| formula | space group | system | measured | method | remark | V/N [Å³ per atom] |
|---|---|---|---|---|---|---|
| TiMoSe2S2 | P-6m2, hexagonal | 2/2 SL | - | GFN1-xTB (tight binding) | doubtful: it relaxed to a cell whose proportions differ from the given one's by over 8% | 18.6 |
| magnesium metagermanate (MgGeO3) | Cm, monoclinic | - | MgGeO3 (C2/c): volume = 10.88 Å³/atom (293 K, diffraction) | PBEsol | - | 10.8 |
| silver (Ag) | - | - | volume = 17.06 Å³/atom (diffraction) | PBEsol | - | 16.6 |
| Ti2TaNbRu4 | P4/mmm, tetragonal | 1/1 SL | - | PBEsol | - | 14.8 |
| Ba2F2BrCl | P21/m, monoclinic | 2/2 SL | - | PET-MAD-S 1.6 (machine-learned potential) | - | 24.5 |
| GaAlS3 | Cc, monoclinic | - | - | PET-OMat-S (machine-learned potential) | - | 22.7 |
| ScGaAl2O6 | Cm, monoclinic | 1/1 SL | - | PBEsol | - | 10.6 |
| PdBrCl | R3m | 1 + 1 superlattice | - | rev-vdW-DF2 | - | 22.4 |
| Cd2MgZnS2Se2 | P3m1, trigonal | 2/2 SL | - | MACE-MPA-0 (machine-learned potential) | - | 25.9 |
| Ge2NbSiC2Sn2 | P3m1, trigonal | 1/1 SL | - | PBEsol | - | 18.7 |
| HfTiZr2N4 | Cm, monoclinic | 1/1 SL | - | PET-OMat-S (machine-learned potential) | - | 11.5 |
| Fe2Co3Pt3 | P-4m2, tetragonal | - | - | EAM (force field) | - | 12.4 |
| InGaNAs | Pc, monoclinic | 2/2 SL | - | MACE-MPA-0 (machine-learned potential) | - | 19.4 |
| nickel (Ni) | - | - | volume = 10.94 Å³/atom (293 K, diffraction) | MACE-MPA-0 (machine-learned potential) | - | 10.9 |
| Cu4CoNiSn2 | Amm2 | 1 + 1 superlattice | - | LDA | - | 12.9 |
| SrPd2AsP | I4mm, tetragonal | - | - | MACE-MPA-0 (machine-learned potential) | - | 19.2 |
| γ′-Ni3Ga | - | - | - | PBE | - | 11.5 |
| Cu4TiS4 | I-42m, tetragonal | - | - | PBE | - | 17.7 |
| TcNi | P4/mmm, tetragonal | 1/1 SL | - | PET-OMat-S (machine-learned potential) | - | 12.5 |
| Cd2ZnSeSTe | Pmn21, orthorhombic | 2/2 SL | - | Stillinger-Weber (force field) | - | 26.9 |
| AgPt | P3m1, trigonal | 4/4 SL | - | PET-MAD-S 1.6 (machine-learned potential) | - | 16.2 |
| GaAl2PAs2 | Imm2, orthorhombic | - | - | GFN1-xTB (tight binding) | - | 22.1 |
| Zn2GeS4 | I-42m, tetragonal | - | - | PET-MAD-S 1.6+D3(BJ) (machine-learned potential) | - | 20.8 |
| ScNbRuFe | P4mm, tetragonal | - | - | SevenNet-l3i5 (machine-learned potential) | - | 15.6 |